GaAlBAs3 (P3m1); GGA-PBEsol; lowest zone-center optical phonon frequency (negative if imaginary): 58.43 1/cm
Ag2ZnSiS3Se (Cm), constrained to the Ag2CdSiS3Se lattice; HLE16; computed lowest direct bandgap: 1.942 eV
BaSrBiF (P4/nmm); r2SCAN+D4 (remark: without LO-TO splitting); maximum zone-center phonon frequency (no LO-TO splitting): 204 1/cm
LiRu2Si (Fm-3m), on the lattice of LiCo2Si; HISS; computed bandgap: 0.00 eV
TiSiC2 (P3m1), -2% [0001] uniaxial strain; r²SCAN; E(ε) − E(0): 2.372 meV per atom; tension-positive uniaxial stress: -3.101 GPa
AgHg2InSe2S2 (Cm); HSE (remark: doubtful: it includes the strain energy of another functional's geometry); ΔH_mix relative to AgHg2InS4 (Cm) and AgHg2InSe4 (Cm): 12.09 meV per atom
PdSn (P63/mmc); HSE (remark: without LO-TO splitting); maximum zone-center phonon frequency (no LO-TO splitting): 226 1/cm
francium rubidium silver antimonide (FrRb2Ag3Sb2) (R-3m); r²SCAN; electron band mass: 0.32 m₀
intermetallic BaMgCu2 (R3m); HSE; computed bandgap: 0.00 eV
barium sodium copper oxide (Ba4NaCuO6) (C2/m); r²SCAN (remark: doubtful); directionally averaged hole effective mass (harmonic mean): 1.248 m₀
KMgSb (P4/nmm); PET-OMAD-S (machine-learned potential); average volume per atom: 31.1 Å^3/atom; vs experiment: volume 31.65 Å³/atom (diffraction)
In2GaAl2As5 (I-4m2); GGA-PBEsol; formation energy: -0.30 eV per atom
TiAs2O6H2 (P-3); rVV10; average volume per atom: 12.1 Å^3/atom
intermetallic Ru4CoAl5 (P4/mmm); DFT-LDA; formation energy: -0.63 eV per atom
LaFBr2 (P63/mmc); r2SCAN+D3(BJ); lowest zone-center optical phonon frequency (negative if imaginary): 17.53 1/cm
tantalum(IV) fluoride (I4/mmm), (001) plane strained biaxially by -3%; vdW-DF3-opt1; average volume per atom: 12.0 Å^3/atom
strontium oxyorthosilicate (P-43m); GGA-PBEsol; electron band mass: 0.40 m₀
CaLa2Ga3 (P4/mmm), +2.4% uniaxial strain along [001], other dimensions held; GGA-PBEsol; DOS near EF (about ±0.2 eV): 0.814 states/eV per atom; E(ε) − E(0): 3.228 meV per atom; tension-positive uniaxial stress: 1.625 GPa
CsRbCaThSe4 (P2/m); Hartree-Fock (remark: doubtful: it includes the strain energy of another functional's geometry); ΔH_mix relative to Rb2CaThSe4 (P2/m) and Cs2CaThSe4 (P2/m): -2.459 meV per atom
HgInGaTe4 (I-4); r²SCAN; computed bandgap: 1.04 eV
potassium sodium niobium selenide (K2NaNbSe4) (I-42m); DFT-LDA; lowest zone-center optical phonon frequency (negative if imaginary): 65.49 1/cm
intermetallic Ta2PtAl3 (R-3m); HSEsol; computed bandgap: 0.00 eV
Ga7NSb6 (I-4m2); r²SCAN; lowest zone-center optical phonon frequency (negative if imaginary): -150.9 1/cm
magnesium nickel sulfide (MgNi3S4) (P-43m), applied [001]–[110] shear of +4.5%; HSE; computed bandgap: 0.00 eV
MgZr3Au2NiAl2 (Amm2); r²SCAN; formation energy: -0.61 eV per atom
ordered HfIn0.5Al0.5 (I-4m2); WC; average volume per atom: 20.0 Å^3/atom
BaSrTe2 (R-3m), +3% uniaxial strain along [11-20], other dimensions held; GGA-PBEsol (remark: without LO-TO splitting); maximum zone-center phonon frequency (no LO-TO splitting): 129 1/cm
Ti3Te2Se (R32); PET-OMat-S (machine-learned potential); bulk elastic modulus: 96 GPa
sphalerite-type cadmium(II) selenide, under uniaxial strain of +3% in the [111] direction, other dimensions fixed; r²SCAN; avg. NN distance rNN: 2.681 Å; shortest center-to-vertex distance in the Cd coordination polyhedron: 2.681 Å; largest Cd–ligand distance in the first coordination shell: 2.697 Å
intermetallic Pt5Pd (Cmmm); HISS+SOC; DOS near EF (about ±0.2 eV): 1.046 states/eV per atom
ordered Ba2GeSe0.5S3.5 (P1); r²SCAN; formation energy: -1.71 eV per atom
Zr2Co3Al (R-3m); GGA-PBEsol; DOS near EF (about ±0.4 eV): 1.042 states/eV per atom